DFT results

GW (G₀W₀@LDA) predicts that AlN (space group Fm-3m) has a computed smallest direct gap of 7.302 eV. In experiments on AlN (F-43m), the smallest direct gap is 5.93 eV (film, spectroscopic ellipsometry).
AM05 predicts that TaN (space group P63/mmc) (-3% biaxial strain in the (0001) plane) has a computed band gap of 0.00 eV. When unstrained TaN (ε, hexagonal B35) is measured, the band gap is 0 eV (a metal, no gap).